formula & symmetry & case & method & remark & theoretical direct gap Eg,dir [eV] & experiment \\
\hline
O6 Si2 Sn1 & C222 & lattice fixed to that of GeSi2O6 & DFT (PBEsol) & doubtful & 3.408 & - \\
SrPbZrTiO6 & Pmm2 & - & GW (G0W0 from PBE) & - & 4.320 & - \\
La1 Na1 O6 Zr2 & Cm & - & PBE0@PBE & - & 6.433 & - \\
ordered Sn0.5Si0.5S2 & C2 & - & HSE06 hybrid DFT & - & 2.748 & - \\
ordered ZnSe0.5S0.5 & P3m1 & uniaxial strain ε = -1% along [11-20] & DFT (PBE) & - & 1.517 & - \\
Ge1 P1 & - & 2D form & HSE06 hybrid DFT & - & 2.551 & - \\
ordered Ge0.25Si0.75 & Pmn21 & under biaxial strain of +1.5% in the (001) plane, other dimensions fixed & HSE06@PBE & - & 1.085 & - \\
As2 P1 Y1 Zn3 & P-6m2 & - & HSE06@PBE & - & 1.583 & - \\
Bi2 S1 Se1 Te1 & - & 2D form, biaxial strain ε∥ = +1.5% & HSE03 & - & 1.758 & - \\
In4AlP2As3 & I-4m2 & - & HSEsol & - & 1.125 & - \\
ordered AlP0.5As0.5 & R3m & - & DFT-LDA & - & 2.119 & - \\
Ba2 O6 Sn1 Zr1 & P4/mmm & - & DFT (PBE) & - & 3.408 & BaZr0.5Sn0.5O3 (alloy, Pm-3m): band gap = 4.2 eV (UV-vis diffuse reflectance at room temperature) \\